## Al2Se4Te (I4/m), (101) slab, 9.7 Å thick layer
HSEsol results
calculated smallest direct gap: 2.437 eV

## Al2Ga2NP3 (Cm), (010) slab, 7.3 Å thick layer
HISS results
calculated smallest direct gap: 2.791 eV

## GeSc2Te4 (I-4m2), (100) surface, 8.7 Å film
HSE results
calculated smallest direct gap: 1.172 eV

## SrLa2S2F4 (I4/mmm), (100) surface, 8.0 Å film
HISS results
calculated smallest direct gap: 4.049 eV

## orthorhombic lanthanum disulphide, (100) slab, 12.1 Å thick layer
HSE results
calculated smallest direct gap: 1.868 eV

## CdI2-type calcium diiodide (P-3m1), 2D sheet, thickness of 2 layers
HSE12 results
calculated smallest direct gap: 5.827 eV

## silver tin indium selenide AgSnInSe3 (Cmcm)
LDA results
calculated smallest direct gap: 0.666 eV

## vacancy-ordered double perovskite K2TiCl6 (Fm-3m), (111) surface, 22.5 Å film
GGA-PBEsol results
calculated smallest direct gap: 2.118 eV

## divanadium pentoxide (C2/m), 2D sheet, thickness of 2 layers
rVV10 results
calculated smallest direct gap: 1.976 eV
measured: bulk V2O5 (Pmmn): smallest direct gap 2.3 eV (powder, diffuse reflectance)

## dialuminum triselenide (P3m1)
sX-LDA results
calculated smallest direct gap: 2.310 eV
measured: Al2Se3 (defect wurtzite, P63mc): band gap 3.1 eV (300 K)

## GeO8TiZr2 (Imm2), (100) slab, 9.9 Å thick layer
HISS results
calculated smallest direct gap: 3.977 eV

## ordered In0.2Al0.8As0.6Sb0.4 (C2), (100) slab, 4.7 Å thick layer
HSEsol results
calculated smallest direct gap: 0.616 eV

## ordered Cd0.4Hg0.4Zn0.2Te (I-4m2), (100) slab, 9.1 Å thick layer
r²SCAN results
calculated smallest direct gap: 1.203 eV

## BaSnNb2O8 (C2/m), (110) surface, 10.0 Å film
HISS+SOC results
calculated smallest direct gap: 6.305 eV

## ordered Sc2CS0.5Se0.5 (P-6m2), (11-20) slab, 3.4 Å thick layer
HSE results
calculated smallest direct gap: 2.260 eV

## magnesium lead sulfide Mg2PbS3, (11-20)-oriented film, ≈8-Å-thick layer with the outermost Pb substituted by Hg, indices in the ordered crystal's lattice basis
HSE results
calculated smallest direct gap: 1.618 eV

## BaCINO (Pnma), (001) slab, 11.8 Å thick layer
TM results
remark: doubtful: the result may have an error that comes from the set-up or the analysis
calculated smallest direct gap: 3.943 eV

## calcium magnesium selenide Ca2MgSe3 (Immm), (100) slab, 6.1 Å thick layer
HISS results
calculated smallest direct gap: 1.511 eV

## BaGaAlTe4 (P4/nbm), (100) surface, 8.4 Å film
HSE12 results
calculated smallest direct gap: 2.788 eV

## ordered SnS1.5Se0.5 (C2/m)
HSE06+D3 results
calculated smallest direct gap: 1.979 eV

## Al3AsBP3 (Pmm2), (100) slab, 9.2 Å thick layer
N12-SX results
calculated smallest direct gap: 1.428 eV

## UCdO4 (Cmmm), (010) surface, 10.6 Å film
HSE results
calculated smallest direct gap: 3.809 eV

## magnesium zinc tungsten nitride MgZn2WN4 (I-42m), (100) slab, 7.0 Å thick layer
HSE results
calculated smallest direct gap: 1.003 eV

## strontium zinc chloride SrZnCl4 (I4_1/a)
optB86b-vdW results
calculated smallest direct gap: 4.329 eV